{"compound": "Ge₃Ir₂Pd", "space_group": "P4/mmm, no. 123", "method": "DFT (PBEsol)", "remark": "without LO-TO splitting", "maximum zone-center phonon frequency (no LO-TO splitting) [1/cm]": 214}
{"compound": "β-As₂Te₃", "system": "-1.6% (0001) biaxial strain", "method": "PET-OMAD-S+D3(BJ) (machine-learned potential)", "remark": "without LO-TO splitting", "maximum zone-center phonon frequency (no LO-TO splitting) [1/cm]": 202, "measured": "unstrained As2Te3 (R-3m): highest zone-centre phonon = 198.3 cm⁻¹ (powder, 295 K, Raman scattering)"}
{"compound": "Mg₂S₅SeZn₄", "space_group": "P3m1, no. 156", "method": "DFT (PBEsol)", "remark": "without LO-TO splitting", "maximum zone-center phonon frequency (no LO-TO splitting) [1/cm]": 406}
{"compound": "GeZr", "space_group": "Cmcm, no. 63", "system": "in the ZrSi lattice", "method": "PET-OMAD-S (machine-learned potential)", "remark": "without LO-TO splitting", "maximum zone-center phonon frequency (no LO-TO splitting) [1/cm]": 280}